Simulation summary

compound & space group & case & method & remark & result & expt. \\
\hline
GdIr$_{4}$Zr & F$\bar{4}$3m, #216 & - & r2SCAN meta-GGA & - & largest atomic moment 7.08 μB; magnetisation 0.79 T; size of the spin polarisation at Fermi level 2 %; lead of parallel spins over the best other order 7 meV per magnetic atom & - \\
As$_{2}$CaMn & P4/nmm, #129 & - & r2SCAN meta-GGA & - & density 4.83 g/cm³; energy above competing phases 24 meV/atom; cohesive energy 3.64 eV/atom; states at Fermi level 0.16 per eV per atom & - \\
Ni$_{3}$Sb$_{4}$Th$_{3}$ & I$\bar{4}$3d, #220 & - & r2SCAN meta-GGA & - & theoretical least direct gap 1.01 eV & - \\
CuFeRbS$_{2}$ & I$\bar{4}$m2, #119 & - & r2SCAN+rVV10 & - & volume 20.4 Å³ per atom & - \\
Cl$_{4}$H$_{2}$O$_{2}$ & P2$_{1}$/c, #14 & - & PBE+D3 & - & theoretical band gap 2.39 eV & - \\
copper germanium selenide & Cm, #8 & - & r2SCAN meta-GGA & - & net moment 0.00 μB per atom & - \\
Li$_{2}$O$_{7}$Sn$_{3}$ & C2/m, #12 & - & r2SCAN+rVV10 & - & energy of formation -1.92 eV per atom & - \\
ClGe$_{2}$I$_{4}$In & Fmm2, #42 & - & r2SCAN+rVV10 & - & volume 34.4 Å³ per atom & - \\
O$_{6}$PbSeSiSr & Cm, #8 & - & r2SCAN meta-GGA & - & volume 15.2 Å³ per atom & - \\
aluminium phosphate & I$\bar{4}$, #82 & - & r2SCAN0 & - & energy of formation -2.94 eV per atom & AlPO4 (hexagonal, P3121): formation enthalpy = -1734 kJ/mol, or -2.995 eV/atom (298.15 K) \\
HoS$_{3}$Sc & R32, #155 & - & PBE0 & 4f levels left out & band gap by PBE0 3.55 eV & - \\
Li$_{2}$O$_{2}$Pb & Pm, #6 & - & r2SCAN meta-GGA & - & volume 13.9 Å³ per atom & - \\
BeMg$_{3}$Si$_{2}$Y$_{3}$ & P$\bar{6}$2m, #189 & - & r2SCAN meta-GGA & - & density 3.54 g/cm³; cohesive energy 3.87 eV/atom; states at Fermi level 0.40 per eV per atom & - \\
thiodithiazyl dichloride & P2$_{1}$, #4 & - & r2SCAN+D4 & - & volume 22.6 Å³ per atom & - \\
Gd2OsB6 & Pmma & - & DFT (PBE) & - & largest atomic moment 6.90 μB; magnetisation 1.65 T; size of the spin polarisation at Fermi level 42 %; lead of parallel spins over the best other order 1 meV per magnetic atom & - \\
ScBr3 & R-3 & - & DFT (PBE) & - & net moment 0.00 μB per atom & - \\
silicon pyrophosphate & P6$_{3}$/mmc, #194 & - & DFT (PBE) & - & net moment 0.00 μB per atom & - \\
Al$_{2}$As$_{4}$Cs$_{2}$Si & P4$_{2}$/mcm, #132 & - & r2SCAN+rVV10 & - & energy of formation -0.59 eV per atom & - \\
lutetium manganite & Pnma, #62 & - & DFT (PBE) & - & theoretical band gap 0.66 eV & LuMnO3 (P63cm): band gap = 1.1 eV (single crystal, onset of optical conductivity) \\
Fe$_{2}$PRh & I$\bar{4}$, #82 & - & r2SCAN meta-GGA & - & net moment 1.39 μB per atom & - \\
ClCs$_{2}$K & P4/nmm, #129 & - & DFT (PBE) & - & energy of formation -0.93 eV per atom & - \\
InLuPd & P$\bar{6}$2m, #189 & no spin & r2SCAN meta-GGA & - & volume 20.7 Å³ per atom & - \\
NaBaNiH3 & P63/mmc & - & r2SCAN meta-GGA & - & net moment 0.00 μB per atom & - \\
CePd2Sn2 & P4/nmm & - & r2SCAN meta-GGA & - & density 8.72 g/cm³; cohesive energy 4.54 eV/atom; states at Fermi level 0.55 per eV per atom & - \\
BiNaTe$_{2}$ & R$\bar{3}$m, #166 & - & HSEsol & - & net moment 0.00 μB per atom & - \\
NaH2P3O6F6 & C2/c & - & PBE0 & - & volume 19.1 Å³ per atom & - \\
Os$_{3}$TaTm$_{2}$ & P6$_{3}$/mmc, #194 & no spin & DFT (PBE) & 4f levels left out & theoretical band gap 0.00 eV & - \\
Mn$_{2}$SnV & Fm$\bar{3}$m, #225 & - & DFT (PBEsol) & - & volume 13.1 Å³ per atom & - \\
BrH$_{4}$OP & P1, #1 & - & r2SCAN+D4 & - & density 2.13 g/cm³ & - \\
Ba$_{5}$C$_{2}$Mn$_{6}$P$_{6}$ & Cm, #8 & - & r2SCAN meta-GGA & - & energy of formation -0.84 eV per atom & - \\
vacancy-ordered double perovskite cesium zirconium chloride & - & - & r2SCAN+rVV10 & - & theoretical least direct gap 4.05 eV & Cs2ZrCl6 (Fm-3m): optical gap = 4.77 eV (nanostructure, UV-visible absorption onset) \\
O$_{4}$Pt$_{2}$Tl & P$\bar{1}$, #2 & - & r2SCAN meta-GGA & - & theoretical band gap 0.00 eV & - \\